Computed values

Formula, Space group, System, experimental value, Functional, Remark, Result
ReMoS3Te, "P3m1, trigonal", at a pressure of 1.5 GPa, -, PBE+D3(BJ), -, DOS within ~0.2 eV of EF 0.475 states/eV per atom; degree of spin polarisation around EF 9.03 %; largest local spin magnetic moment μ_spin 0.347 μB
Pb3Sn, "Fm-3m, cubic", in the ZnPb3 lattice, -, PBE, -, DOS within ~0.2 eV of EF 0.563 states/eV per atom
WHfC2, "R-3m, rhombohedral", +2.4% (11-20) biaxial strain, -, PBE, -, "DOS within ~0.2 eV of EF 0.289 states/eV per atom; average electron speed at the Fermi level 5.867 10⁵ m/s; strain energy Es 24.61 meV per atom; average in-plane normal stress (+ tensile, − compressive) 14.06 GPa"
TiWSi4, F222, -, -, r2SCAN, -, DOS within ~0.2 eV of EF 0.290 states/eV per atom
orthorhombic NiGe, -, "+1.6% [100] uniaxial strain, lateral dimensions fixed", -, PBEsol, -, DOS within ~0.2 eV of EF 0.303 states/eV per atom; strain energy Es 2.089 meV per atom; uniaxial stress σ (positive in tension) 3.728 GPa
Pd2Pt4GeSi2, "Immm, orthorhombic", uniaxially strained by +1.5% along [010], -, MS2, -, DOS within ~0.2 eV of EF 0.292 states/eV per atom
HfMoN2, P-3m1, "+1.6% biaxial strain in the (11-20) plane, other dimensions held", -, r2SCAN, -, "DOS within ~0.2 eV of EF 0.287 states/eV per atom; average electron speed at the Fermi level 3.789 10⁵ m/s; strain energy Es 12.99 meV per atom; average in-plane normal stress (+ tensile, − compressive) 11.83 GPa"
HfTiN2, P4/mmm, +1% biaxial strain in the (001) plane, -, PW91, -, DOS within ~0.2 eV of EF 0.412 states/eV per atom; average electron speed at the Fermi level 7.316 10⁵ m/s
anti-NiAs-type NbN, -, "initial structure: P63/mmc, variant 2", -, r2SCAN, -, DOS within ~0.2 eV of EF 0.179 states/eV per atom; average electron speed at the Fermi level 4.591 10⁵ m/s
GaAl, "P4/mmm, tetragonal", -, -, PBEsol, -, DOS within ~0.2 eV of EF 0.395 states/eV per atom; average electron speed at the Fermi level 14.49 10⁵ m/s
NiB, "Cmcm, orthorhombic", -, -, r2SCAN, -, DOS within ~0.2 eV of EF 0.266 states/eV per atom; average electron speed at the Fermi level 5.119 10⁵ m/s
GaAlNSb, P3m1, -, -, LDA, -, DOS within ~0.2 eV of EF 0.359 states/eV per atom
CrB-type AlHf, -, at a pressure of 10 GPa, -, WC, -, DOS within ~0.2 eV of EF 0.535 states/eV per atom; average electron speed at the Fermi level 4.854 10⁵ m/s
NiAs-type NiS, -, "under biaxial strain of +3.6% in the (0001) plane, other dimensions fixed", -, PBE, -, "DOS within ~0.2 eV of EF 0.762 states/eV per atom; average electron speed at the Fermi level 3.124 10⁵ m/s; strain energy Es 30.88 meV per atom; average in-plane normal stress (+ tensile, − compressive) 9.425 GPa"
rhombohedral perovskite CoLaO3, -, -, -, PBE, -, DOS within ~0.2 eV of EF 0.755 states/eV per atom; degree of spin polarisation around EF -69.79 %; largest local spin magnetic moment μ_spin 1.111 μB
ZrHfN2, P4/mmm, -, -, PW91, -, DOS within ~0.2 eV of EF 0.303 states/eV per atom; average electron speed at the Fermi level 10.35 10⁵ m/s
NbNiS4, "P-6m2, hexagonal", -, -, LDA, -, DOS within ~0.2 eV of EF 0.549 states/eV per atom
AuZr2, I4/mmm, -, -, LDA, -, DOS within ~0.2 eV of EF 0.539 states/eV per atom; average electron speed at the Fermi level 4.366 10⁵ m/s
CrNbB7C, "Pm, monoclinic", -, -, PBEsol, -, DOS within ~0.2 eV of EF 0.137 states/eV per atom
InSc2YAs4, "I4/mmm, tetragonal", -, -, r2SCAN, -, DOS within ~0.2 eV of EF 0.097 states/eV per atom; GH 47.63 GPa; VRH Young's modulus 120.0 GPa; c11 172.9 GPa; c12 38.37 GPa; c13 43.05 GPa
HgGa5, P-6m2, -, -, r2SCAN, -, DOS within ~0.2 eV of EF 0.366 states/eV per atom
Co3AgCuIn, P-6m2, at 2.5 GPa, -, PBEsol, -, DOS within ~0.2 eV of EF 1.379 states/eV per atom; degree of spin polarisation around EF -70.79 %; largest local spin magnetic moment μ_spin 1.556 μB
Ni2In-type CoMnSi, "P63/mmc, hexagonal", in the MnCoGe lattice, "unstrained CoMnSi (Pnma): ordered moment 2.2 μB (for Mn, roughly, in the non-collinear state)", PBEsol, -, DOS within ~0.2 eV of EF 0.833 states/eV per atom; degree of spin polarisation around EF -16.36 %; largest local spin magnetic moment μ_spin 2.325 μB
CrMoW2N4, "P-3m1, trigonal", -, -, LDA, doubtful, DOS within ~0.2 eV of EF 0.445 states/eV per atom; GH 254.7 GPa; VRH Young's modulus 633.5 GPa; c11 713.2 GPa; c12 239.2 GPa; c13 238.8 GPa